## Ir3Pt2B3 (R3m)
LDA results
density: 18.02 g/cm³
states at Fermi level: 0.48 per eV per atom

## La2MnInO6 (P21/c)
r²SCAN+U+rVV10 results
density: 6.86 g/cm³
energy above competing phases: 11 meV/atom

## Cs2As4O7 (C2)
r2SCAN results
energy of formation: -1.5 eV/atom

## PtKrF6 (P-1)
r2SCAN results
largest atomic moment: 0.64 μB
magnetisation: 0.00 T
size of the spin polarisation at Fermi level: 0.0 %
lead of parallel spins over the best other order: -1.1 meV per magnetic atom

## Cs2PoTeO6 (Fm-3m)
r²SCAN+rVV10 results
energy of formation: -1.3 eV/atom

## LaAu2Al2 (P4/nmm)
r2SCAN results
density: 9.37 g/cm³
energy above competing phases: -43 meV/atom
cohesive energy: 4.42 eV/atom
states at Fermi level: 0.54 per eV per atom

## CuCd2GaTe4 (I-42m)
r²SCAN+rVV10 results
energy of formation: -0.4 eV/atom

## Bi2Te2BrCl (Pm)
r²SCAN+D3 results
energy of formation: -0.6 eV/atom

## LiY2H6 (Immm)
r2SCAN results
volume: 11 Å³/atom

## Li9Fe2Pd9 (P4mm)
r2SCAN results
density: 7.14 g/cm³
energy above competing phases: 36 meV/atom
cohesive energy: 3.36 eV/atom
states at Fermi level: 0.36 per eV per atom

## Hg8IBr (R3m)
optB86b-vdW results
density: 10.12 g/cm³
energy above competing phases: 59 meV/atom
states at Fermi level: 0.09 per eV per atom

## LiCrS2 (I41/amd)
PBE results
volume: 16 Å³/atom
lab value: LiCrS2 (P-3m1): volume = 15.57 Å³/atom (diffraction)

## CaNpF6 (P-6m2)
r2SCAN results
density: 6.59 g/cm³
energy above competing phases: 92 meV/atom
cohesive energy: 5.46 eV/atom

## ScPt4Si (P4/mmm)
PBEsol results
calculated band gap: 0.0 eV

## CsBaCl3 (Imma)
HSE06 results
calculated band gap: 6.4 eV

## GdTiSbO6 (P312)
r²SCAN+U results
energy of formation: -2.9 eV/atom

## Au2NbSe2 (Imm2)
r2SCAN results
volume: 21 Å³/atom

## MgVI4 (R-3m)
r²SCAN+rVV10 results
remark: the magnetic order is undecided
net moment: 0.5 μB/atom

## NaMg3InTe5 (P3m1)
r²SCAN+rVV10 results
calculated band gap: 1.0 eV

## BaLu2NiO5 (Immm)
r²SCAN+U results
volume: 13 Å³/atom
lab value: BaLu2NiO5 (Pnma): volume = 13.13 Å³/atom (diffraction)

## CaLu2O2F4 (P-1)
HSE06 results
net moment: 0.0 μB/atom

## K3P (P63/mmc), gap: G0W0, wavelength: 589, thickness: 500
an independent-particle absorption spectrum (r²SCAN+rVV10, shifted to G0W0's gap) results
calculated height of the onset of absorption above the band gap: 0.11 eV
refractive index at 589 nm: 2.72
birefringence at 589 nm: 0.111

## LiMgBO3 (C2/c)
PBE0 results
volume: 9 Å³/atom

## Mg3FeAl9Si5 (P-62m)
PBE results
energy of formation: -0.1 eV/atom

## CrOsO4 (P21212)
r²SCAN+U results
spin polarisation of a current along its best direction: 0.0 %
largest altermagnetic splitting: 0.00 eV
mean altermagnetic splitting: 0.000 eV
lead of the best altermagnetic order over the best other: -25.9 meV per magnetic atom

## TbCoO3 (Pnma)
PBE results
bulk modulus: 197 GPa

## NaCdSbS4 (I-4)
r2SCAN results
energy of formation: -0.6 eV/atom

## Cu2MgO4 (Fd-3m)
r2SCAN results
largest atomic moment: 1.04 μB
magnetisation: 0.65 T

## Sr4Ni2Ti2O11 (P4/mmm)
r2SCAN results
volume: 12 Å³/atom

## LiBaLuS3 (Cmcm)
r2SCAN results
calculated least direct gap: 2.35 eV

## Ag6Cr2O9 (R-3)
r2SCAN results
density: 6.15 g/cm³
energy above competing phases: 36 meV/atom
cohesive energy: 3.88 eV/atom

## Ag2GaBS4 (I-4)
r²SCANh results
energy of formation: -0.5 eV/atom